compound & space group & system & measured & method & computed E$_{g}$ (direct) [eV] \\
\hline
tetragonal ordered CsI$_{0.5}$Br$_{0.5}$ & P4/mmm & - & - & HSE & 4.751 \\
tetragonal Ca$_{2}$H$_{2}$ClBr & P4mm & -2% (001) biaxial strain & - & PBE+D2 & 3.924 \\
monoclinic ordered Hf$_{0.25}$Ti$_{0.75}$O$_{2}$ & Pm & -1% (001) biaxial strain & - & GGA-PBEsol & 3.220 \\
Hg3Bi2S2Cl8 & C2/m & - & band gap 3.26 eV (optical measurement) & PBE+D3(BJ) & 2.997 \\
nitratine (NaNO$_{3}$) & - & -2% (0001) biaxial strain & - & HSE03 & 5.006 \\
monoclinic ordered Hg$_{0.25}$Zn$_{0.75}$S & Pm & under 1.5 GPa pressure & - & PBE0@PBE & 3.042 \\
tetragonal Au$_{8}$O$_{3}$S & P$\bar{4}$2m & -1.6% (001) biaxial strain & - & HSE06@PBE & 1.375 \\
GeSiCS & - & sheet & - & rev-vdW-DF2 & 1.352 \\